Simulation summary

AuCaAs (P$\bar{6}$m2, no. 187) by r²SCAN -> volume 22.8 Å³ per atom
C$_{17}$H$_{15}$NO$_{4}$ (P1, no. 1), at 6 GPa by rVV10 (remark: doubtful: the cell isn't fully relaxed) -> volume 7.6 Å³ per atom [experiment: C17H15NO4 (P1) at ambient pressure: volume = 10.02 Å³/atom (293 K, diffraction)]
LaCu$_{2}$NaSb$_{2}$ (P$\bar{3}$m1, no. 164) by r²SCAN -> volume 24.1 Å³ per atom
RuS$_{2}$ (P$\bar{3}$m1, no. 164) by rev-vdW-DF2 -> volume 16.6 Å³ per atom [experiment: RuS2 (Pa-3): volume = 14.72 Å³/atom (diffraction)]
PtIrFe6Ti8 (I4/mmm) by HSE -> volume 13.2 Å³ per atom
NbW3SSe7 (P3m1), at 4.5 GPa by GFN1-xTB (tight binding) -> volume 17.1 Å³ per atom
CoPdNi2Si4 (Pm), +3% biaxial strain in the (001) plane by GFN1-xTB (tight binding) -> volume 14.2 Å³ per atom
Sn$_{2}$GePb (P$\bar{6}$m2, no. 187), -0.8% equibiaxial strain in (10$\bar{1}$0) by GGA-PBEsol -> volume 32.8 Å³ per atom
CoFeRu$_{4}$Sc$_{6}$ (P4/mmm, no. 123), under uniaxial strain of +3% in the [100] direction by CHGNet 0.3.0 (machine-learned potential) -> volume 16.3 Å³ per atom
BiY$_{2}$Se (Fd$\bar{3}$m, no. 227) by r²SCAN -> volume 27.6 Å³ per atom
TlTe$_{2}$ (C2/m, no. 12) by PET-OMAD-S (machine-learned potential) -> volume 33.3 Å³ per atom
RuAg2Cu3 (P3m1), +2.4% biaxial strain in the (0001) plane by GGA-PBEsol -> volume 14.0 Å³ per atom
SnCdLi$_{2}$ (Fm$\bar{3}$m, no. 225) by DFT-LDA -> volume 17.1 Å³ per atom
Hg$_{2}$KF$_{5}$ (Immm, no. 71) by r²SCAN -> volume 15.5 Å³ per atom
MnSe (P6$_{3}$/mmc, no. 194), all spins aligned parallel by r²SCAN (remark: doubtful: it relaxed to a cell whose proportions differ from the given one's by over 8%) -> volume 20.6 Å³ per atom [experiment: MnSe (P63mc): volume = 24.70 Å³/atom (diffraction)]
GeSb4S7 (P-3m1) by rev-vdW-DF2 -> volume 23.5 Å³ per atom
SnNiAu$_{2}$ (R3m, no. 160) by GGA-PBEsol -> volume 17.9 Å³ per atom
SrYMg4Co2 (Amm2) by r²SCAN (remark: doubtful: a missing or small moment may come from starting with too little spin, or none) -> volume 21.8 Å³ per atom
Ni$_{2}$Nb (Fd$\bar{3}$m, no. 227) by DFT-LDA -> volume 12.2 Å³ per atom
W3MnSe8 (R-3m) by rev-vdW-DF2 -> volume 20.5 Å³ per atom
Be$_{4}$NaP$_{3}$ (R$\bar{3}$m, no. 166) by SCAN+rVV10 -> volume 14.2 Å³ per atom
Ni2PtFeCr2 (P4mm) by MACE-MPA-0 (machine-learned potential) -> volume 12.4 Å³ per atom
Ni$_{2}$CoMoSi$_{5}$ (Imm2, no. 44) by GFN1-xTB (tight binding) -> volume 15.5 Å³ per atom
CuInGeS$_{3}$ (Ama2, no. 40) by PET-OMat-S (machine-learned potential) -> volume 20.3 Å³ per atom